Calculated properties

| Crystal | Space group | System | Theory | Mean atomic volume [Å^3/atom] | experiment |
|---|---|---|---|---|---|
| ZrTiGe2Si2 | F222 | - | r2SCAN | 16.2 | - |
| SnZrS3Se | C2/m | - | PBEsol | 23.7 | - |
| BaTa2O6 | P4/mmm | - | TM | 14.2 | - |
| Zn3S2Se | R3m | +1.5% biaxial strain in the (0001) plane | r2SCAN | 21.0 | - |
| In2Ir | C2/m | ε_biax = +4.5% in the (001) plane | r2SCAN | 20.9 | - |
| AuCaSb | P63mc | uniaxial strain ∥ [1-100]: -1.2% | PBEsol | 23.7 | unstrained AuCaSb (P63/mmc): volume = 23.85 Å³/atom (diffraction) |
| Cd3Au2 | P-3m1 | - | HSE03 | 21.6 | - |
| CdMgRb2F6 | Fm-3m | ε_biax = +1.5% in the (001) plane | r2SCAN+SOC | 15.4 | - |